First-principles data

Task: estimate the r2SCAN meta-GGA result for PbPtK in P213.
Answer: volume 32.6 Å³/atom

Experimentally, Li2ZnGeSe4 (Pc) has a volume of 23.15 Å³/atom (296 K, diffraction).
Q: What does r2SCAN+rVV10 give for Li2ZnGeSe4 in I-4?
A: The volume is 23.0 Å³/atom.

Q: What does r2SCAN+rVV10 give for Mn4SiTe2 in I4/mmm?
A: The volume is 23.1 Å³/atom.

Q: What does r2SCANh give for Hf3Ba2O8 in P-4m2?
A: The volume is 14.3 Å³/atom.

Task: estimate the r2SCAN+U+rVV10 result for MnNiCs2Cl6 in P4/mmm.
Answer: volume 25.0 Å³/atom

Task: estimate the r2SCAN meta-GGA result for AcPrN2 in Pna21.
Answer: volume 23.0 Å³/atom

Q: What does r2SCAN+rVV10 give for UPa3Sb5 in P63/mcm?
A: The volume is 26.6 Å³/atom.

Q: What does r2SCAN meta-GGA give for BeBaP2O7 in C2?
A: The volume is 12.7 Å³/atom.

Task: estimate the r2SCAN+rVV10 result for MgGeP2 in Pna21.
Answer: volume 22.0 Å³/atom

Task: estimate the HSE06 hybrid DFT result for Ruddlesden-Popper Hf2Sr3O7 in Cmc21.
Answer: volume 14.6 Å³/atom

Task: estimate the r2SCAN meta-GGA result for TaTi2SiC2 in P63/mmc.
Answer: volume 12.3 Å³/atom

When ZnSe (F-43m) is measured, the volume is 22.76 Å³/atom (diffraction).
Task: estimate the r2SCAN meta-GGA result for zincblende zinc selenide.
Answer: volume 22.7 Å³/atom